When CoNb₂O₆ (space group P4₂/mnm) is calculated with r2SCAN+U, the shortest Nb–O distance is 1.97 Å and the shortest Co–O distance is 2.09 Å. We ran r2SCAN+U on AgCd₂CoF₈ (space group Cmmm) and found that its net magnetization is 0.00 μ_B/atom. We ran r2SCAN shifted to the HSE06 gap on Ca₃MnN₃ (space group Cmcm) and found that its long-wavelength index of refraction is 2.58, its high-frequency dielectric constant ε∞ is 6.66, its refractive index at a wavelength of 589 nm is 3.04, its optical anisotropy Δn in the long-wavelength limit is 0.153, its optical anisotropy Δn (589 nm) is 0.523 and its direct optical absorption onset E_onset at 1 μm⁻¹ is 1.97 eV. We ran r2SCAN+U on PbFeP2O7 (space group P21/c) and found that its electron effective mass for density of states calculations is 14 m0, its effective density of states for electrons at T = 300 K is 1.4e+21 cm^-3, its energy separation to the next conduction band of the same spin is 0.00 eV, its DOS effective mass m*_DOS (holes) is 27 m0, its valence-band effective DOS at 300 K is 3.5e+21 cm^-3 and its energy separation to the next valence band of the same spin is 0.00 eV. When Rb₃Ce₃ZrSe₈ (space group R3̄m) is calculated with r2SCAN+rVV10, the volume is 33.7 Å³/atom. When SrCu₄F₁₂ (space group Im3̄) is calculated with DFT-r2SCAN, the ε″ (interband, 0.5 eV) is 0.58, the ε″ (interband, 0.75 eV) is 0.30, the ε″ (interband, 1 eV) is 0.19, the ε″ (interband, 1.25 eV) is 0.64, the ε″ (interband, 1.5 eV) is 3.4 and the ε″ (interband, 2 eV) is 1.7. In the lab, MgV2O4 (Fd-3m) shows a volume of 10.66 Å³/atom (diffraction). We ran r2SCAN+U on MgV2O4 (space group P-1) and found that its volume is 10.5 Å³/atom. When Y₆Sn₂BiTe₃ (space group C2/m) is calculated with r2SCAN+rVV10, the bulk modulus is 60 GPa.